Calculated properties

## NaAlPb2O6 (space group R3)
DFT-PBEsol results
single-crystal elastic constant C44: 61.41 GPa
Poisson's ratio from the Hill-averaged bulk and shear moduli: 0.273
longitudinal sound velocity vl (polycrystalline): 5.063 km/s
polycrystalline shear wave velocity: 2.828 km/s
ΘD (elastic): 406.2 K

## SiH₃Br (silyl bromide) (space group Cmc2₁, no. 36), at 4 GPa
HSE06+D3 results
computed lowest direct bandgap: 5.799 eV

## PdAu intermetallic (space group C2/m, no. 12)
DFT-r2SCAN results
mean atomic volume: 16.2 Å^3/atom

## Cs2TeCl4Br2 (space group I4/mmm)
HLE16 results
electron effective mass m*: 1.06 mₑ

## InGa₃N₄ (indium gallium nitride) (space group Amm2, no. 38), -1% isotropic strain within the (001) plane
DFT-HSE06 results
computed lowest direct bandgap: 1.974 eV
experiment: InGa3N4 (alloy, P63mc): band gap = 2.55 eV (film, 105 nm, 295 K, optical transmission)

## RbCdP (rubidium cadmium phosphide) (space group P4/nmm, no. 129)
optPBE-vdW results
harmonic average of the effective mass of holes over crystal directions: 0.529 mₑ
polycrystalline shear modulus in the Voigt-Reuss-Hill approximation: 15.55 GPa
Hill Young's modulus EH: 39.41 GPa
single-crystal elastic constant C11: 59.41 GPa
single-crystal elastic constant C12: 16.28 GPa

## AlLuO₃ (aluminum lutetium oxide) (space group P6̄m2, no. 187)
SevenNet-l3i5 (machine-learned potential) results
formation energy per atom: -2.99 eV per atom

## Ag₂In intermetallic (space group Cmcm, no. 63), -0.75% isotropic strain within the (001) plane
DFT-PBEsol results
average DOS within approximately ±0.2 eV of the Fermi level: 0.280 states/eV per atom
energy relative to the unstrained structure: 0.769 meV/atom
avg. in-plane stress (+ = tension): -0.976 GPa

## BaMgTl₃ intermetallic (space group I4̄m2, no. 119)
DFT-PBEsol results
average DOS within approximately ±0.2 eV of the Fermi level: 0.394 states/eV per atom
polycrystalline shear modulus in the Voigt-Reuss-Hill approximation: 13.99 GPa
Hill Young's modulus EH: 36.88 GPa
single-crystal elastic constant C11: 49.98 GPa
single-crystal elastic constant C12: 20.22 GPa
single-crystal elastic constant C13: 27.73 GPa

## Mo₃AlCN (space group P3̄m1, no. 164)
DFT-r2SCAN results
average DOS within approximately ±0.4 eV of the Fermi level: 0.743 states/eV per atom

## LaNiSb (lanthanum nickel antimonide) (space group P6₃/mmc, no. 194)
DFT-r2SCAN results
remark: without LO-TO splitting
highest optical phonon frequency at Γ: 213 1/cm

## LaHF2 (space group R3m)
r2SCAN+D3(BJ) results
formation energy per atom: -3.12 eV per atom

## Y2S2Te (space group P-3m1)
MACE-MPA-0 (machine-learned potential) results
remark: without LO-TO splitting
highest optical phonon frequency at Γ: 262 1/cm

## Ca3La3AlGa2Si3 (space group C2)
DFT-PBEsol results
computed electronic band gap: 0.00 eV

## Hf₂N₂S (space group Immm, no. 71)
sX-LDA results
computed lowest direct bandgap: 2.690 eV

## Cu3Au-type Mg₃In
r2SCAN+SOC results
average DOS within approximately ±0.2 eV of the Fermi level: 0.364 states/eV per atom
mean Fermi velocity ⟨vF⟩: 10.80 10⁵ m/s

## Y₃FeSb (yttrium iron antimonide) (space group Pm3̄m, no. 221)
optB88-vdW results
ΘD (elastic): 246.1 K

## Ti₄RhPd intermetallic (space group P4/mmm, no. 123), -2% isotropic strain within the (001) plane
PET-OMat-S (machine-learned potential) results
remark: without LO-TO splitting
highest optical phonon frequency at Γ: 322 1/cm

## NaCl-type mercuric selenide
DFT-PBEsol results
mean atomic volume: 22.8 Å^3/atom
experiment: HgSe (F-43m): volume = 27.98 Å³/atom (diffraction)

## B₃As₂Sb (space group Imm2, no. 44), +1.2% isotropic strain within the (010) plane
DFT-r2SCAN results
lowest zone-center optical phonon frequency (negative if imaginary): 146.5 1/cm
orientation-averaged phonon thermal conductivity at 300 K: 256.9 W m-1 K-1
mean κ_lat of the monoisotopic crystal at T = 300 K: 321.7 W m-1 K-1

## rock-salt lutetium monoselenide
N12 results
remark: doubtful: it relaxed to a cell whose proportions differ from the given one's by over 8%
average DOS within approximately ±0.4 eV of the Fermi level: 0.433 states/eV per atom
frequency of the highest optical mode at Γ in the computed cell: 190.4 1/cm

## La₂GaCu₃O₆ (lanthanum gallium copper oxide) (space group C2/m, no. 12)
r2SCANh results
computed electronic band gap: 3.14 eV

## Ba₂Ca₃Bi₂O₂ (barium calcium bismuth oxide) (space group P4̄m2, no. 115)
DFT-r2SCAN results
mean atomic volume: 28.7 Å^3/atom

## RuB (ruthenium monoboride) (space group P6̄m2, no. 187)
GW (G0W0@PBE) results
computed electronic band gap: 0.00 eV